| Compound | Space group | Case | Method | Remark | Result | experiment |
|---|---|---|---|---|---|---|
| GeIr2Pt2Si3 | #6 | uniaxial strain ε = +2% along [100] | r2SCAN | - | atomic volume 15.1 Å³ per atom | - |
| Bi | #129 | - | optB88-vdW | - | DOS near E_F (about ±0.2 eV) 0.602 states/eV per atom | - |
| Ag6SnSb | Pmm2 | +3% biaxial strain in the (001) plane | PBEsol | - | atomic volume 18.8 Å³ per atom | - |
| GeSb4SnTe8 | #166 | - | rVV10 | without LO-TO splitting | highest Γ-point phonon frequency 156 cm^-1 | - |
| ordered MgS0.8Se0.2 | #44 | - | PBEsol | - | atomic volume 23.2 Å³ per atom | - |
| ordered W0.5Mo0.5S2 | #187 | - | PBEsol+D3(BJ) | - | calculated E_g 0.57 eV | W0.5Mo0.5S2 (alloy, P63/mmc): band gap 1.4 eV (photoluminescence at ambient conditions) |
| HfO4Si | #65 | biaxially strained by -3% in the (001) plane, cell otherwise fixed | PBE | - | strain energy per atom 35.76 meV/atom; mean biaxial stress (tension positive) -19.34 GPa | - |
| HgMnS2 | #156 | - | LDA | not the ground state | net spin moment 1.24 μ_B/atom | - |
| GeHfO4 | P21 | - | PBE | - | atomic volume 21.9 Å³ per atom | GeHfO4 (I41/a): volume 10.34 Å³/atom (diffraction) |
| LiFeS2O8 | C2/m | +1.5% biaxial strain in the (100) plane | mBJ | - | calculated E_g 2.38 eV | - |
| zinc blende ZnS | F-43m | -2% biaxial strain in the (001) plane | LDA | - | atomic volume 18.4 Å³ per atom | unstrained ZnS (F-43m): volume 20.51 Å³/atom (diffraction) |
| CHf4N5Ta2 | #164 | - | r2SCAN | - | atomic volume 11.3 Å³ per atom | - |
| CrGe2NaO6 | #15 | - | r2SCAN | - | maximum spin magnetic moment on a single atom 2.880 μB | - |
| bcc Fe | #229 | - | SevenNet-l3i5 (machine-learned potential) | - | polycrystalline longitudinal sound velocity 4.704 km s⁻¹; v_t (polycrystal) 2.649 km s⁻¹; elastic Debye temperature θ_D 388.9 K | longitudinal speed of sound 5.95 km/s (polycrystal, 295 K), transverse speed of sound 3.2 km/s (isotropic average), Debye temperature 453 K (calorimetric, fit to whole heat capacity curve) |
| GeO8SiSn2 | #71 | biaxially strained by -2.25% in the (001) plane, cell otherwise fixed | PBEsol | - | m_e* 0.26 m0 | - |
| SiSn | Imm2 | +1% uniaxial strain along [100] | PBEsol | - | strain energy per atom 0.784 meV/atom; σ (uniaxial, tension positive) 0.943 GPa | - |
| Ag3Cu2In | P-6m2 | -1.5% biaxial strain in the (0001) plane | PBE | doubtful | DOS near E_F (about ±0.2 eV) 0.244 states/eV per atom; strain energy per atom 4.362 meV/atom | - |
| Hf3Zr2C5 | C2/m | +1.6% uniaxial strain along [001], other dimensions held | PET-OMat-S (machine-learned potential) | - | strain energy per atom 4.363 meV/atom; σ (uniaxial, tension positive) 6.815 GPa | - |
| wurtzite TeZn | - | - | GW (G0W0@PBE) | - | calculated E_g 2.30 eV | TeZn (P63mc): band gap 2.3 eV (nanostructure, micro-photoluminescence of single nanowires at room temperature) |
| BrSbZn2 | #166 | - | PBE | - | DOS near E_F (about ±0.2 eV) 0.285 states/eV per atom; ⟨v_F⟩ 7.745 10⁵ m/s | - |
| NbWO4 | Cmmm | +0.8% biaxial strain in the (001) plane | AM05 | - | atomic volume 11.5 Å³ per atom | - |
| PtSe10Sn4 | #164 | +3% [11-20] uniaxial strain, lateral dimensions fixed | vdW-DF-cx | - | DOS near E_F (about ±0.4 eV) 0.116 states/eV per atom | - |
| ScGa3O6 | R3 | +0.75% uniaxial strain along [11-20] | GFN1-xTB (tight binding) | - | strain energy per atom 0.236 meV/atom; σ (uniaxial, tension positive) 1.073 GPa | - |
| Cd2STe | P63mc | - | PET-OMat-S (machine-learned potential) | - | lowest zone-center optical phonon frequency (negative if imaginary) 21.04 cm^-1 | - |